Calculated properties

- Ir₂NbVO₈ in Pmmm: PBE magnetization M 0.06 Bohr magnetons per atom
- VCl₃ in R3̄, at 4 gigapascals: PBE+D3(BJ) unit cell dimension a 5.741 Å, lattice parameter c 16.23 Å, density 3.382 g cm⁻³, average nearest-neighbor distance ⟨d_NN⟩ 2.340 Å, shortest V–neighbor distance in the first coordination shell 2.340 Å, first-shell V bond distance (max.) 2.342 Å; vs experiment: VCl3 (R-3) at ambient pressure: a = 6.01, c = 17.34 Å (single crystal), density 2.82 g/cm³ (293 K, pyknometry)
- ZnF₂ in Fm3̄m, at 2.5 gigapascals: PBEsol enthalpy referenced to the rutile-type (P4₂/mnm) polymorph 100.6 meV atom⁻¹
- InGaP₂ in P3m1, (0001) biaxial strain, ε = -1.5%: LDA calculated smallest valence-to-conduction band gap at the same k-point 0.661 eV; vs experiment: unstrained Ga0.5In0.5P (alloy, F-43m): band gap 1.9 eV (298 K, direct, random alloy (disordered Ga/In))
- Dy₂Fe₁₁Co₆C₃ in R3̄m: PBE volume per atom 11.9 Å³ per atom
- α-GeTe, (0001) biaxial strain, ε = +1.5%: MACE-MPA-0 (machine-learned potential) (remark: without LO-TO splitting) maximum zone-center phonon frequency (no LO-TO splitting) 133 cm⁻¹; vs experiment: unstrained GeTe (rhombohedral, R3m): highest zone-centre phonon 122 cm⁻¹ (A1 mode, Raman)
- InAl₃N₄ in P3m1, -3.6% [0001] uniaxial strain: PBEsol unit cell dimension a 3.238 Å, lattice parameter c 10.09 Å, density 4.565 g cm⁻³, average nearest-neighbor distance ⟨d_NN⟩ 1.895 Å, shortest Al–neighbor distance in the first coordination shell 1.857 Å, first-shell Al bond distance (max.) 1.935 Å
- GaAs in P6₃/mmc: GFN1-xTB (tight binding) (remark: doubtful: it relaxed to a cell whose proportions differ from the given one's by over 8%) wavenumber of the lowest-lying optical phonon at the Brillouin zone centre (negative if imaginary) -82.40 cm⁻¹
- Tl₃VSe₄ in I4̄3m, (001) biaxial strain, ε = -1.5%: PBEsol density 7.425 g cm⁻³, average nearest-neighbor distance ⟨d_NN⟩ 2.584 Å, shortest Se–neighbor distance in the first coordination shell 2.273 Å, first-shell Se bond distance (max.) 2.273 Å, lattice strain Δd/d_0 of the (001) planes 0.971 %
- Al₂AsSb in P4̄m2, uniaxial [110] strain of +2%, laterally clamped: GW (G0W0 from PBE) calculated E_g 1.13 eV
- K3Cu3As2 in R-3m: PBE conduction-band effective mass 0.42 m_e
- Zn₃Sb₂ in Pn3̄m: r2SCAN unit cell dimension a 6.280 Å, density 5.895 g cm⁻³, average nearest-neighbor distance ⟨d_NN⟩ 2.719 Å, shortest Sb–neighbor distance in the first coordination shell 2.719 Å, first-shell Sb bond distance (max.) 2.719 Å; vs experiment: Zn3Sb2 (phase not stated): density 6.3 g/cm³
- ScAl₂BN₄ in P3m1, in the unit cell of GaAl₂BN₄: LDA (remark: doubtful) N(E) within ~0.2 eV of E_F 0.076 states/eV per atom
- ferroelectric orthorhombic ZrO₂: PBE density 5.874 g cm⁻³, average nearest-neighbor distance ⟨d_NN⟩ 2.077 Å, unit cell dimension a 5.324 Å, lattice parameter b 5.101 Å, lattice parameter c 5.130 Å, shortest Zr nearest-neighbor distance 2.047 Å; vs experiment: a = 5.26, b = 5.068, c = 5.077 Å (diffraction, on the paper's own axes); ZrO2 (phase not stated): density 5.73 g/cm³ (free from Hf)
- Pt₂GeSi in P4/mmm: r2SCAN volume per atom 15.0 Å³ per atom
- MgZnO2 in P4/mmm, -1.5% biaxial strain in the (100) plane: PBE (remark: without LO-TO splitting) maximum zone-center phonon frequency (no LO-TO splitting) 512 cm⁻¹
- alpha-Ge₃N₄, (0001) biaxial strain, ε = -0.8%: PBEsol direction-averaged hole mass m_h (harmonic mean) 1.408 m_e
- CoAuCu2Sn4 in P2/m, -3% biaxial strain in the (001) plane: MACE-MPA-0 (machine-learned potential) energy relative to the unstrained structure 13.56 meV atom⁻¹, mean in-plane normal stress in the tension-positive convention -3.693 GPa
- Ti₅S₂Se₈ in P3̄m1: r2SCAN+rVV10 N(E) within ~0.4 eV of E_F 0.254 states/eV per atom
- InAl₅As₆ in Pmm2: GFN1-xTB (tight binding) volume per atom 22.3 Å³ per atom
- MoS₂, sheet: HSE03 calculated smallest valence-to-conduction band gap at the same k-point 2.139 eV
- Nd₂SbO₂ in I4/mmm, (110) biaxial strain, ε = -1%: PBE volume per atom 21.2 Å³ per atom
- NiGaF₅ in Cmcm: PBE+U largest atomic spin magnetic moment 1.860 Bohr magnetons
- hexagonal ZnSe, (101̄0) biaxial strain, ε = +1.2%: HSE06@PBE calculated E_g 2.01 eV; vs experiment: unstrained ZnSe (wurtzite, P63mc): band gap 2.8 eV (300 K, direct)